## NaGaAsH in P63mc
EV93 results
effective mass of electrons: 0.11 m0

## Zn₄ScGaO₇ in P6₃/mmc
r2SCAN results
harmonic average of the effective mass of holes over crystal directions: 1.128 m0

## HfTaS₃Se in Cm
r2SCAN+D3(BJ) results
density of states N(E) averaged over approximately EF ± 0.2 eV: 0.344 states/eV per atom

## C3H7NO2 in P-1
LDA results
remark: doubtful: it includes the strain energy of another functional's geometry
formation enthalpy: -0.62 eV/atom
experiment: formation enthalpy -517.1 kJ/mol

## V₂WO₈ in Cmm2, -0.5% biaxial strain in the (001) plane
r2SCAN results
effective mass of electrons: 0.83 m0

## FeB₂ in P6/mmm, on the lattice of AlB2
HSE06 results
calculated VBM–CBM gap: 0.00 eV

## YPtSn in F4̄3m
PBEsol results
bulk modulus: 104 GPa

## SrNbNO2 in Ima2
r2SCAN results
calculated Eg (direct): 1.845 eV
experiment: SrNbNO2 (alloy, I4/mcm): band gap 1.9 eV (optical absorption edge)

## AgIn2Sb in P4/mmm
MACE-MPA-0 (machine-learned potential) results
formation enthalpy: 0.09 eV/atom

## Hg₂SeTe in I2₁2₁2₁
SevenNet-l3i5+D3(BJ) (machine-learned potential) results
formation enthalpy: -0.13 eV/atom

## TiFe₄Ir in F4̄3m, -2.4% uniaxial strain along [001]
rVV10 results
E(ε) − E(0): 4.640 meV per atom
uniaxial stress (tension positive): -4.984 GPa

## WPt4Cu3 in I4/mmm
HSE06 results
calculated VBM–CBM gap: 0.00 eV